First-principles data

Experiment gives Co2Sc (Fd-3m) a volume of 13.63 Å³/atom (diffraction). With MACE-MPA-0 (a learned potential that was trained on PBE), at its own relaxed structure and not DFT's, we obtain for cubic Co2Sc in Fd-3m a mean atomic volume of 13.7 Å3/atom.

Measurements on MnB4 (C2/m) find a volume of 7.33 Å³/atom (diffraction). With vdW-DF-cx, we obtain for monoclinic manganese tetraboride (MnB4) in P21/c a mean atomic volume of 7.2 Å3/atom.

Measurements on CdCsSe3Y (Cmcm) find a volume of 30.91 Å³/atom (153 K, diffraction). Calculations on orthorhombic CdCsSe3Y in Cmcm with BEEF-vdW yield a mean atomic volume of 33.4 Å3/atom.

In experiments on BeSO4 (I-4), the volume is 11.59 Å³/atom (diffraction). Calculations on BeSO4 in I-4 with B3LYP yield a mean atomic volume of 12.4 Å3/atom.

In experiments on TiS3 (P21/m), the volume is 18.12 Å³/atom (293 K, diffraction). Calculations on monoclinic titanium trisulfide (TiS3) in P21/m with RPBE yield a mean atomic volume of 23.6 Å3/atom.

In the lab, WSi2 (I4/mmm) shows a volume of 13.48 Å³/atom (diffraction). Calculations on tetragonal tungsten disilicide with MACE-MPA-0 (a learned potential that was trained on PBE), at its own relaxed structure and not DFT's yield a mean atomic volume of 13.5 Å3/atom.

In experiments on ZrCl4 (P2/c), the volume is 27.82 Å³/atom (diffraction). Calculations on monoclinic zirconium tetrachloride (ZrCl4) in P2/c with vdW-DF3-opt2 yield a mean atomic volume of 26.9 Å3/atom.

When IrSnZr (P-62m) is measured, the volume is 18.88 Å³/atom (diffraction). With hybrid DFT (HSE06), we obtain for hexagonal IrSnZr in P-62c a mean atomic volume of 19.0 Å3/atom.

Measurements on K2SiO3 (P21/c) find a volume of 16.80 Å³/atom (diffraction). Calculations on monoclinic potassium metasilicate (K2SiO3) in P21/c with MS2 yield a mean atomic volume of 16.7 Å3/atom.

Calculations on half-Heusler CoSbZr in F-43m with DFT (PBEsol) yield a mean atomic volume of 18.2 Å3/atom.

In experiments on ZrSi (Pnma), the volume is 17.41 Å³/atom (diffraction). With rev-vdW-DF2, we obtain for α-zirconium monosilicide a mean atomic volume of 17.6 Å3/atom.

Calculations on natisite-type GeLi2O5Ti with RPBE yield a mean atomic volume of 11.6 Å3/atom.

When Ca2Fe2O5 (Pnma) is measured, the volume is 12.40 Å³/atom (diffraction). With revPBE+D3, we obtain for brownmillerite dicalcium ferrite a mean atomic volume of 12.4 Å3/atom.

When Ni2ZrSn (Fm-3m) is measured, the volume is 15.45 Å³/atom (diffraction). With DFT (LDA), we obtain for Ni2ZrSn in Fm-3m a mean atomic volume of 14.7 Å3/atom.

With DFT (LDA), we obtain for half-Heusler BiLuPt in F-43m a mean atomic volume of 23.1 Å3/atom.

In experiments on CdGeP2 (I-42d), the volume is 22.15 Å³/atom (diffraction). Calculations on chalcopyrite cadmium germanium phosphide in I-42d with DFT (LDA) yield a mean atomic volume of 21.5 Å3/atom.

With optB88-vdW, we obtain for zinc gallate spinel a mean atomic volume of 10.7 Å3/atom.

Measurements on InBr3 (C2/m) find a volume of 30.33 Å³/atom (diffraction). Calculations on InBr3 in C2/m with PBE+D3 yield a mean atomic volume of 31.5 Å3/atom.

Calculations on rock-salt ThC in Fm-3m with DFT (PBEsol) yield a mean atomic volume of 18.6 Å3/atom.

In the lab, CdTeO3 (Pnma) shows a volume of 14.95 Å³/atom (293 K, diffraction). With LAK, we obtain for β-cadmium tellurite a mean atomic volume of 15.8 Å3/atom.

As measured, LaInO3 (Pnma) has a volume of 13.97 Å³/atom (295 K, diffraction). With rVV10, we obtain for perovskite lanthanum indate a mean atomic volume of 14.6 Å3/atom.

Experiment gives Rb2Zn3(SeO3)4 (P21/c) a volume of 17.32 Å³/atom (293 K, diffraction). With AM05, we obtain for Rb2Zn3(SeO3)4 in P21/c a mean atomic volume of 18.6 Å3/atom.

In experiments on CePt (Cmcm), the volume is 23.78 Å³/atom (diffraction). Calculations on orthorhombic CePt in Cmcm with HSE06+D3 yield a mean atomic volume of 23.1 Å3/atom.

Experimentally, AgSbO3 (Fd-3m) has a volume of 13.44 Å³/atom (298 K, diffraction). With optB86b-vdW, we obtain for defect pyrochlore silver antimonate a mean atomic volume of 13.9 Å3/atom.